First-principles data

Compound	Symmetry	System	Theory	Remark	Result	experiment
trigonal NiCuAl intermetallic	P3m1	(11-20) facet, 5.3 Å thick film	GGA-PBE	-	density of states within about 0.2 eV of the Fermi energy 0.598 states/eV per atom	-
fcc Au	-	(111) facet, 4.7 Å thick film	GGA-PBEsol	-	WF 5.55 eV	work function 5.31 eV ((111) face)
FeAl	Pm-3m	(110) surface, 8.3 Å film	DFT-LDA	-	density of states within about 0.2 eV of the Fermi energy 1.082 states/eV per atom; spin polarisation near the Fermi level -60.72 %; maximum local spin moment 1.711 μ_B	-
orthorhombic Ca2PbO4 (calcium lead oxide)	Pbam	-	GGA-PBE	-	formation energy -2.13 eV/atom	-
tetragonal LaRu2Si2 (lanthanum ruthenium silicide)	I4/mmm	neutral Si_Ru center, 25-atom supercell, referenced to the pure elements	GGA-PBE	-	defect formation energy 1.86 eV	-
CuCrSe2	R3m	(11-20) surface, 7.4 Å film	GGA-PBEsol	-	WF 4.79 eV	-
NiAs (nickel arsenide)	-	(11-20)-oriented film, thickness of about 7 Å, with substitution of the outermost Ni by Co	GGA-PBEsol	-	WF 5.02 eV	-
ordered Ga0.5Al0.5As	-	(11-20)-oriented film, film thickness ~8 Å, {110}-oriented with respect to the parent cubic axes, Sb in place of the outermost As	GGA-PBE	-	IP 4.40 eV	-
MoWS2Te2	-	sheet	r2SCAN meta-GGA	doubtful	electron affinity (EA) 4.78 eV	-
HgZn4Se4Te	Imm2	(100) surface, 8.4 Å film	r2SCAN+D4	-	IP 5.67 eV	-
orthorhombic ordered Sn0.75Ge0.25O2	Immm	Sb_Sn center (site 2 of 2), sublattice concentration 1/6	GGA-PBEsol	-	calculated largest gap near EF 0.338 eV; calculated E_gap (HOMO-LUMO) 0.000 eV	-
monoclinic MoS2Se2W	Cm	free-standing 2D crystal, 1 monolayer	PBE+D3(BJ)	-	cleavage energy 0.55 J/m2	-
InAl3As3Sb	Cm	-	SevenNet-l3i5+D3(BJ) (machine-learned potential)	-	mean atomic volume 25.8 Å³ per atom	-
hexagonal Li3P	-	(11-20) facet, 6.3 Å thick film	HSE06@PBE	-	IP 4.54 eV	-
Hg8SeSTe6	Amm2	-	GGA-PBEsol	-	formation energy -0.15 eV/atom	-
orthorhombic YScInN3 (yttrium scandium indium nitride)	Imm2	(010) facet, 7.1 Å thick film	HSE06 hybrid DFT	-	calculated min. direct gap 2.474 eV	-
trigonal NiSeTe	P3m1	(11-20) facet, 5.6 Å thick film	r2SCAN meta-GGA	-	density of states within about 0.2 eV of the Fermi energy 0.633 states/eV per atom	-
trigonal Se2Sn3Te	P-3m1	As_Te center, sublattice concentration 1/4	revTPSS	doubtful: it includes the strain energy of another functional's geometry	energy of substitution 0.63 eV	-
trigonal GeSi11	P3m1	neutral Vac_Si center (site 3 of 11), simulation box of 48 atoms	GGA-PBEsol	-	average outward displacement of the defect's nearest neighbors -0.282 Å; largest atomic shift in the host crystal 0.587 Å	-
2H-SnS2	P-3m1	Br substituting for S, under +1.6% of biaxial strain in the (0001) plane, 1 in 18	r2SCAN+D3(BJ)	-	energy of substitution 0.14 eV	-
tetragonal Ag2AlGaSe4 (silver aluminum gallium selenide)	I-4	neutral Al_Ag center (site 2 of 2), simulation box of 40 atoms	GGA-PBE	-	average outward displacement of the defect's nearest neighbors -0.120 Å; largest atomic shift in the host crystal 0.126 Å	-
orthorhombic Sb2Se3	Pnma	I substituting for Se (3-fold site), 1 in 24	r2SCAN+D3(BJ)	-	lattice parameter a 12.03 Å; lattice parameter b 4.049 Å; length of lattice vector c 11.62 Å; average of the 3 shortest interatomic distances from the doping site 3.161 Å; volumetric strain based on volume per atom 2.118 %	-
zinc blende CHf	F-43m	(110) facet, 10.7 Å thick film	DFT-LDA	doubtful: it includes the strain energy of another functional's geometry	surface energy 2.24 J/m2	CHf (phase not stated): mean surface energy 2.13 J/m² (1723 K, multiphase equilibrium)
hexagonal MnCo intermetallic	P-6m2	(11-20) facet, 6.1 Å thick film	r2SCAN meta-GGA	-	total magnetic moment per atom 2.65 Bohr magnetons per atom	-